formula  symmetry  case  functional  remark  result  measured
Ca2HfO4  P4122  (110) surface  r²SCAN  may be polar  surface formation energy 1.57 J m⁻²  -
SiOS3  #82  -  r²SCAN+rVV10  -  V/N 20.9 Å³ per atom  -
Pt2Ga3  #164  (02-21) face  r²SCAN  -  surface formation energy 1.00 J m⁻²  -
Mn2Sc2SiO12  #2  -  r²SCAN+rVV10  -  formation energy -2.18 eV atom⁻¹  -
CsBe2ScAl6V2O18  #166  -  HSE  -  computed minimum direct band gap 4.55 eV  -
metatelluric acid (H2TeO4)  #14  (100) face  r²SCAN+D4  -  surface formation energy 0.17 J m⁻²  -
Mg5Pt6In  P4/mmm  -  GGA-PBEsol  -  formation energy -0.75 eV atom⁻¹  -
CdIn32Sn8S31  #1  -  r²SCAN  -  computed minimum direct band gap 0.85 eV; computed band gap in the presence of spin-orbit coupling 0.85 eV  -
MgZnTe2  Pna21  -  r²SCAN  -  magnetic moment per atom 0.00 μ_B/atom  -
CdGa2SiAs4  #121  -  r²SCAN+rVV10  -  crystal density 5.21 g/cc; energy relative to the most stable decomposition products 11 meV per atom; cohesion energy 3.36 eV atom⁻¹  -
Cs2Mg25H52  #1  -  r²SCAN+rVV10  -  formation energy -0.27 eV atom⁻¹  -
AgGaGe2O6  #15  (100) face  r²SCAN  -  surface formation energy 0.91 J m⁻²  -
SrBe2N2  #140  -  HSE  -  V/N 11.8 Å³ per atom  volume = 11.93 Å³/atom (diffraction)
LiBaAgSiS4  #82  -  r²SCAN  -  formation energy -1.33 eV atom⁻¹  -
SrSc18Hf5N24  #139  -  r²SCAN  -  magnetic moment per atom 0.00 μ_B/atom  -
PdAsO4  #10  -  r²SCAN  -  magnetic moment per atom 0.00 μ_B/atom  -
TaSiSb  #129  -  vdW-DF-cx  -  crystal density 10.16 g/cc; electronic DOS g(EF) 0.23 per eV per atom  -
Na3CuGa4Si8O24  #3  -  r²SCAN  -  formation energy -2.60 eV atom⁻¹  -
elemental cadmium (Cd)  #225  (100) face  r²SCAN  -  work function Φ 3.88 eV  Cd (P63/mmc): work function = 4.22 eV (relatively uncertain, contact potential difference)
Ca4La5Ge10  #65  -  r²SCAN  -  computed band gap Eg 0.00 eV  -
Mg26SnSe27  #216  -  HSEsol  -  formation energy -1.35 eV atom⁻¹  -
KNb4O4N  #123  -  r²SCAN  the magnetic order is undecided  maximum local magnetic moment 0.05 μB; net magnetization 0.02 T; absolute spin polarisation at the Fermi level 2 %; E(lowest non-FM order) − E(FM) 0.0 meV per magnetic atom  -
digallium trisulfide (Ga2S3)  #44  -  r²SCAN  -  V/N 21.9 Å³ per atom  Ga2S3 (Cc): volume = 21.34 Å³/atom (294 K, diffraction)
BeCo2O4  #227  -  r²SCAN  -  G 145 GPa; Young modulus 364 GPa  -